HSE06 hybrid DFT run on In3PAsSb in Pm, -2.4% strain applied along the [100] axis finished: theoretical energy gap = 0.31 eV
TPSS run on Ta3Ru3Pd2 in Pmmm finished: theoretical energy gap = 0.00 eV
HISS run on Hg3Ag in Pmm2, at the lattice parameters of Au3Ag finished: theoretical energy gap = 0.00 eV
r2SCAN meta-GGA run on tetragonal Bi4Ti3O12 finished: theoretical energy gap = 2.06 eV; vs measured: Bi4Ti3O12 (phase not stated): band gap = 3.2 eV
HSE06 hybrid DFT run on Cr8N in P42/mnm finished: theoretical energy gap = 0.00 eV
HSE06 hybrid DFT run on LaAgSb in P63/mmc finished: theoretical energy gap = 0.00 eV
r2SCAN+rVV10 run on HfZr3S3Se5 in Cm finished: theoretical energy gap = 0.72 eV
TASK run on WGeO4 in Pnna, biaxial ε_∥ = +2%, (001) plane finished: theoretical energy gap = 1.82 eV
DFT-LDA run on ReMo3S7Se in P3m1 finished: theoretical energy gap = 0.00 eV
HSE06 hybrid DFT run on Fe6NiPtN2 in P4/mmm, P4/mmm configuration, 33% heteroatomic pairs finished: theoretical energy gap = 0.00 eV
DFT-LDA run on CuAu-ordered GaP0.5As0.5 in P-4m2, biaxial ε_∥ = +1%, (001) plane finished: theoretical energy gap = 1.03 eV; vs measured: unstrained GaP0.5As0.5 (alloy, F-43m): band gap = 2.0 eV (300 K)
r2SCAN+rVV10 run on ordered SnSe0.5Te0.5 in Pmn21 finished: theoretical energy gap = 0.57 eV
DFT (PBEsol) run on SrCaB4C4 in P4/nbm finished: theoretical energy gap = 0.35 eV
SCAN run on Ti4Mn3Fe in I4/mmm, I4/mmm order with 50% unlike pairs finished: theoretical energy gap = 0.00 eV
HSE06 hybrid DFT run on stannite Cu2CdSnTe4, +1% strain applied along the [110] axis finished: theoretical energy gap = 0.65 eV
AM05+SOC run on MnAl2 in P4/mmm, ferromagnetic alignment finished: theoretical energy gap = 0.00 eV
rev-vdW-DF2 run on Hf2NbSe6 in C2/m, at the lattice parameters of Hf2VSe6 finished: theoretical energy gap = 0.00 eV
DFT-LDA run on C4H7BrINS2 in Cc, -1.5% uniaxial strain along [100] finished: theoretical energy gap = 2.38 eV
r2SCAN+rVV10 run on Mn6ZnGe in P-6m2 finished: theoretical energy gap = 0.00 eV
HSE06 hybrid DFT run on ZnHg4S2Se3 in I-4m2 finished: theoretical energy gap = 0.28 eV
HSE06 hybrid DFT run on CdHg2Zn2Se5 in R3m, R3m order with 0% unlike pairs finished: theoretical energy gap = 0.81 eV
PBEsol+SOC run on CrPt2Ag in P4/mmm finished: theoretical energy gap = 0.00 eV
DFT (PBEsol) run on Nb2V2Pt in Pm, Pm configuration, 55% heteroatomic pairs finished: theoretical energy gap = 0.00 eV
HSE06 hybrid DFT run on Ga4AlAsP4 in Imm2, applied [100]–[010] shear of +2.25% finished: theoretical energy gap = 2.06 eV